In experiments on CdIn2Se4 (α, P-42m), the smallest direct gap is 1.64 eV (optical absorption). Within HSE06@PBE, tetragonal CdIn2Se4 (space group I-42m) is found to have a calculated minimum direct energy gap of 1.490 eV. Experimentally, bulk KSbS2 (C2/c) has a band gap of 1.67 eV (polycrystal, 300 K, database entry flagged as not calculated). Within HSE06@PBE, the (001) surface of KSbS2 (space group C2/c) (5.9 Å film) is found to have a calculated minimum direct energy gap of 2.214 eV. Within PBE, a trigonal Ga2AlP2Sb(11-20) slab (space group P3m1) (t_film = 8.0 Å) is found to have a calculated minimum direct energy gap of 1.228 eV. The (11-20) surface of Be3HgS2Se2 (space group R3m) (9.1 Å film) was studied in PBE, where its calculated minimum direct energy gap equals 1.670 eV. Within r2SCAN, a thortveitite-type Mg2As2O7(110) slab (space group C2/m) (t_film = 10.3 Å) (remark: doubtful: the cells may differ in a second way, such as a distortion that only some of them made, so their differences needn't come from the stated change) is found to have a calculated minimum direct energy gap of 3.818 eV. Within r2SCAN, a (110) film of Na2Se (about 10 Å thick, with Li for the outermost Na) is found to have a calculated minimum direct energy gap of 2.897 eV. Experimentally, Y2O3 (cubic, Ia-3) has a band gap of 5.6 eV. Y2O3 (space group R-3c) was studied in HSE06@PBE, where its calculated minimum direct energy gap equals 6.198 eV. Experimentally, bulk C (diamond, Fd-3m) has a smallest direct gap of 7.35 eV. Within GLLB-SC, the (0001) surface of 4H diamond (C) (12.4 Å thick hydrogen-passivated film) is found to have a calculated minimum direct energy gap of 5.893 eV. orthorhombic GaB2As3 (space group Imm2) was studied in PBE0@PBE, where its calculated minimum direct energy gap equals 2.198 eV. a β-NaS(11-20) slab (space group P63/mmc) (t_film = 6.8 Å) was studied in HSE06@PBE, where its calculated minimum direct energy gap equals 2.354 eV. Within PBEsol, the (11-20) surface of CaHfO2F2 (space group R3m) (7.4 Å film) is found to have a calculated minimum direct energy gap of 4.406 eV. In experiments on HfO2 (P21/c), the smallest direct gap is 5.61 eV (monoclinic, powder, 300 K, diffuse reflectance). Within HSE06, monoclinic HfO2 is found to have a calculated minimum direct energy gap of 5.655 eV. Mg3HgSTe3 (space group P3m1) was studied in HSE06@PBE, where its calculated minimum direct energy gap equals 1.371 eV. Within HSE06@PBE, a trigonal Ga2AlP2As(11-20) slab (space group P3m1) (t_film = 3.9 Å) is found to have a calculated minimum direct energy gap of 2.733 eV. In the lab, bulk NaBr (Fm-3m) shows a band gap of 7.1 eV. a rock-salt NaBr(110) slab (t_film = 12.6 Å) was studied in HSE06@PBE, where its calculated minimum direct energy gap equals 4.805 eV. Within PBEsol, a rhombohedral Cd5S3SeTe(11-20) slab (space group R3m) (t_film = 4.2 Å) is found to have a calculated minimum direct energy gap of 2.008 eV.